With r²SCAN+rVV10, we obtain for HfWSe2Te2 [P3m1] a V/N of 25.4 A^3/atom.
Calculations on vacancy-ordered double perovskite Cs2PtCl6 [Fm-3m] with WC yield a V/N of 27.7 A^3/atom. Experimentally, it has a volume of 29.35 Å³/atom (diffraction).
Calculations on HfWN [Cm] with DFT (r2SCAN) yield a ΔEf of -0.89 eV atom⁻¹.
Calculations on β-gallium nitride (+1.5% uniaxial strain along [111]) with DFT-PBE yield a V/N of 11.9 A^3/atom. Measurements on unstrained GaN (P63mc) find a volume of 11.52 Å³/atom (diffraction).